First-principles data

We ran SevenNet-0 (machine-learned potential) on MnS (R-3m, no. 166) (-1.6% biaxial strain in the (0001) plane) and found that its strain energy per atom is 3.043 meV/atom and its average in-plane stress (tensile positive) is -1.841 GPa.
We ran r²SCAN on A-type Nd2O3 and found that its largest atomic spin magnetic moment is 2.755 μB. In experiments on Nd2O3 (P-3m1), the ordered moment is 1.87 μB (for Nd, give or take 0.1, at 0.28 K, by neutron diffraction, on a polycrystal).
We ran PBEsol on NaVO2 (C2/m) and found that its D(E) averaged from about 0.4 eV below to about 0.4 eV above E_F is 0.549 states/eV per atom and its largest atomic spin magnetic moment is 1.484 μB. Experiment gives NaVO2 (C2/m) an ordered moment of 0.98 μB (powder, for V).
We ran PBE on LuTaO4 (P-4m2) (at 6 GPa) and found that its average volume per atom is 10.9 A^3/atom. In experiments on LuTaO4 (P2/c) at ambient pressure, the volume is 11.92 Å³/atom (diffraction).
When SiGe (P2/c, no. 13) (+3% biaxial strain in the (001) plane) is calculated with PBE, the D(E) averaged from about 0.2 eV below to about 0.2 eV above E_F is 0.400 states/eV per atom, the strain energy per atom is 15.53 meV/atom and the average in-plane stress (tensile positive) is 4.388 GPa.
When Hf3Ti3C4 (P3m1) (at 16 GPa) is calculated with PBEsol, the average volume per atom is 12.4 A^3/atom.
When BaSrZrTiO6 (F-43m) (-1% biaxial strain in the (001) plane) is calculated with MACE-MPA-0 (machine-learned potential), the average volume per atom is 13.7 A^3/atom.
When InAlPAs (R3m, no. 160) (-0.5% biaxial strain in the (0001) plane) is calculated with PBE0@PBE, the computed energy gap is 2.15 eV.
When V8Co2O15F5 (Amm2, no. 38) is calculated with PBE+U, the ΔE_f is -2.46 eV/atom.
When Ga2AlSbAs2 (P3m1) is calculated with PBE, the ΔE_f is -0.27 eV/atom.
When CoNi2Si6 (Immm, no. 71) (-1.6% biaxial strain in the (001) plane) is calculated with LDA, the average volume per atom is 12.3 A^3/atom.
When PdNi3Ge2Si2 (Pm, no. 6) is calculated with PBE, the average volume per atom is 13.7 A^3/atom.
When ZnHgTe2 (R3m, no. 160) (+1% biaxial strain in the (0001) plane) is calculated with LDA, the average volume per atom is 30.9 A^3/atom.
When Mg3ZnO4 (R-3m, no. 166) (-1% uniaxial strain along [11-20]) is calculated with MACE-MPA-0 (machine-learned potential) (remark: without LO-TO splitting), the highest Γ-point phonon frequency is 583 cm-1.
We ran r²SCAN on TiNb2TaC4 (P2/m, no. 10) (+4.5% uniaxial strain along [100]) and found that its average volume per atom is 11.3 A^3/atom.
When alpha-SnS (Pnma, no. 62) is calculated with rev-vdW-DF2, the cell parameter a is 11.39 angstrom, the b-axis lattice constant is 4.041 angstrom, the lattice parameter c is 4.313 angstrom, the D_calc is 5.043 g/cm3 and the ⟨d_NN⟩ is 2.655 angstrom. In experiments on it, a = 11.2, b = 3.987, c = 4.334 Å (diffraction, on the paper's own axes) and the density is 5.08 g/cm³ (288 to 298 K).
We ran PBE+D3(BJ) on a sheet of CuTe2Br and found that its CBM depth below vacuum is 4.11 eV.
When Ga2AsSb (P3m1, no. 156) is calculated with PBEsol, the cell parameter a is 4.154 angstrom, the lattice parameter c is 6.851 angstrom, the D_calc is 5.453 g/cm3 and the ⟨d_NN⟩ is 2.507 angstrom.
When BaZrO2F2 (R3m, no. 160) is calculated with SevenNet-0 (machine-learned potential), the Hill shear modulus is 25.64 GPa, the Young's modulus (Voigt–Reuss–Hill average) is 71.56 GPa, the elastic stiffness c11 is 134.5 GPa, the elastic stiffness c12 is 117.4 GPa, the elastic stiffness c13 is 86.20 GPa and the elastic stiffness c33 is 179.6 GPa.
When Mg2SnGeO6 (R3) is calculated with LDA, the directional harmonic mean hole mass ⟨1/m_h*⟩⁻¹ is 1.868 m_0.
When Sn2Ge3C7 (P3m1, no. 156) is calculated with r²SCAN, the average volume per atom is 12.8 A^3/atom.
We ran MACE-MPA-0 (machine-learned potential) on ScYAl2O6 (R3) and found that its min. optical phonon freq. at Γ (imag. as negative) is 166.5 cm-1.
We ran PBEsol on an atomically thin sheet of RhO2 (+1% biaxial strain in its plane) and found that its D(E) averaged from about 0.2 eV below to about 0.2 eV above E_F is 0.952 states/eV per atom, its strain energy per atom is 2.880 meV/atom and its mean normal membrane stress (tension positive) is 1.842 N/m.
We ran HSE06@PBE on Cd2HgZn3S6 (P3m1) (on the lattice of Cd2HgZn3Se6) and found that its computed lowest direct bandgap is 1.459 eV.